compound  symmetry  system  theory  volume per atom [Å³ per atom]  measured
MgY2F8  C2/m  -  HSE06  13  -
LiInS2  R-3m, no. 166  -  HSE06  19  LiInS2 (Pna21): volume = 22.43 Å³/atom (diffraction)
Cu5Sn  F-43m, no. 216  -  r2SCAN  13  -
Ga3AlPSb3  Cm  -  r2SCAN  27  -
Heusler ScCu2In  -  -  PBEsol  16  volume = 16.09 Å³/atom (diffraction)
HfTiSe2Te2  P3m1, no. 156  ε_biax = +1% in the (0001) plane  optB88-vdW  28  -
In4Al2P3Sb3  P3m1, no. 156  -  HISS  28  -
ZnTe  P6422, no. 181  ε_biax = -2.4% in the (11-20) plane  LDA  24  unstrained ZnTe (F-43m): volume = 28.22 Å³/atom (diffraction)
TiNbVW  F-43m, no. 216  at p = 3 GPa  MACE-MPA-0 (machine-learned potential)  16  -
Sn4SSe3  R-3m, no. 166  -  r2SCAN  27  -
Rh2CuGe  P4/mmm  -  r2SCAN+rVV10  13  -
Cd2Hg2ZnSe5  R3m, no. 160  ε_biax = +1.2% in the (10-10) plane  r2SCAN  28  -